{"compound": "YBiMgSe4", "space_group": "P2/m", "method": "HSE", "theoretical E_gap [eV]": 1.67}
{"compound": "HfTe4", "space_group": "P4/mcc", "method": "HSE", "density [g cm⁻³]": 7.20, "energy above the lowest-energy combination of other phases [meV per atom]": 30}
{"compound": "Ta5W2", "space_group": "R-3m", "method": "r²SCAN", "remark": "60% if the elements aren't told apart", "dominant facet family's share of the equilibrium crystal shape (ECS) area [%]": 36}
{"compound": "BiSb7Te12", "space_group": "C2/m", "system": "P at an interstitial site", "method": "the study of a defect (r²SCAN+rVV10, against HSE06's band edges)", "E_form (mid-gap Fermi level, growth conditions favoring the defect) [eV]": 1.77, "interstitial formation energy at mid-gap (elemental reference) [eV]": 1.77}
{"compound": "defect chalcopyrite ZnGa2Te4", "space_group": "I-4", "system": "neutral Zn vacancy, Zn-rich", "method": "r²SCAN", "E_form [eV]": 2.47}
{"compound": "InGaN2", "space_group": "Pna21", "method": "r²SCAN+rVV10", "density [g cm⁻³]": 6.68, "energy above the lowest-energy combination of other phases [meV per atom]": 14, "atomisation energy per atom [eV atom⁻¹]": 4.24}
{"compound": "CdAsP", "space_group": "Pna2_1", "method": "HSE06+D3", "volume [Å^3/atom]": 24.4}
{"compound": "Li2HgSiSe4", "space_group": "I-42m", "method": "HSE", "theoretical E_gap [eV]": 2.27}
{"compound": "Ta4NiAl", "space_group": "P4/nbm", "system": "(001) surface, no spin", "method": "r²SCAN", "surface formation energy [J/m²]": 2.62}
{"compound": "Sc3S4", "space_group": "I4/mmm", "method": "r²SCAN+rVV10", "K_0 [GPa]": 92}
{"compound": "Fe3Pt4Ga (112) surface", "space_group": "Pmmm", "method": "r²SCAN", "r²SCAN ΔE_ads(O) [eV]": -0.20, "r²SCAN ΔE_ads(N) [eV]": 0.10, "E_ads(N) − E_ads(O) (r2SCAN) [eV]": 0.308}
{"compound": "Ca2Pt4Zn3 (131) surface", "space_group": "Cmce", "method": "r²SCAN", "surface formation energy [J/m²]": 1.32}
{"compound": "Ni5GeSi", "space_group": "P4/mmm", "method": "r²SCAN", "ΔH_f [eV atom⁻¹]": -0.32}
{"compound": "Y2Si3O3N4 (001) surface", "space_group": "P2_1", "method": "r²SCAN", "surface formation energy [J/m²]": 1.90}
{"compound": "BaSrAuSi3", "space_group": "Fmmm", "method": "r²SCAN", "ΔH_f [eV atom⁻¹]": -0.67}
{"compound": "Fe4Co5", "space_group": "I4/mmm", "system": "(301) surface", "method": "r²SCAN", "work function Φ [eV]": 4.87}
{"compound": "Ag8In7RhTe8Se8 (041) surface", "space_group": "C2", "method": "r²SCAN+rVV10", "surface formation energy [J/m²]": 0.46}
{"compound": "TlAsTe2", "space_group": "R3m", "method": "r²SCAN+rVV10", "shear elastic modulus [GPa]": 20, "tensile modulus [GPa]": 51}
{"compound": "MgV2Ru3", "space_group": "P4/mmm", "method": "r²SCAN", "magnetization M [μB/atom]": 0.00}
{"compound": "AgCd2AlTe4", "space_group": "I-42m", "method": "r²SCAN+rVV10", "contribution of {001} to the surface area of the equilibrium crystal shape (ECS) [%]": 6.8}
{"compound": "gadolinium monoxide (GdO)", "space_group": "Fm-3m", "method": "r²SCAN", "density [g cm⁻³]": 9.94, "energy above the lowest-energy combination of other phases [meV per atom]": 139, "atomisation energy per atom [eV atom⁻¹]": 6.39, "electronic DOS g(E_F) [per eV per atom]": 0.37}
{"compound": "EuGdCuO4", "space_group": "I4mm", "method": "r²SCAN+U+rVV10", "magnetization M [μB/atom]": 0.00}
{"compound": "Be2SnSiP4", "space_group": "I-4", "method": "HSE", "lowest energy change on exchanging the positions of two dissimilar atoms [eV]": 0.06}
{"compound": "HgCd4Te5", "space_group": "R3m", "lab value": "HgCd4Te5 (alloy, F-43m): band gap = 1.05 eV (300 K, optical transmission)", "method": "HSE", "theoretical E_gap [eV]": 1.02}
{"compound": "Cu2TiGa", "space_group": "Fm-3m", "method": "r²SCAN", "ΔH_f [eV atom⁻¹]": -0.27}
{"compound": "LaCO", "space_group": "C2/m", "method": "r²SCAN+rVV10", "magnetization M [μB/atom]": 0.00}
{"compound": "Cd2SnGeP4", "space_group": "I-4", "system": "(121) surface", "method": "r²SCAN+rVV10", "surface formation energy [J/m²]": 0.90}
{"compound": "lanthanum niobate (LaNbO4)", "space_group": "P2_1/c", "lab value": "LaNbO4 (C2/c): volume = 13.85 Å³/atom (diffraction)", "method": "HSE", "volume [Å^3/atom]": 13.7}
{"compound": "La6WO12", "space_group": "R-3", "method": "GGA-PBEsol", "volume [Å^3/atom]": 15.7}
{"compound": "K4ZnAs2", "space_group": "R-3m", "method": "r²SCAN", "ΔH_f [eV atom⁻¹]": -0.59}
{"compound": "GdTl (110) surface", "space_group": "P4/mmm", "method": "RPBE", "DFT-RPBE adsorption energy E_ads of H [eV]": -0.27, "DFT-RPBE OH adsorption energy [eV]": -1.37, "E_ads(H) − E_ads(OH) (RPBE) [eV]": 1.09}
{"compound": "AuCd-type MoIr (011) surface", "method": "LDA", "work function Φ [eV]": 4.94}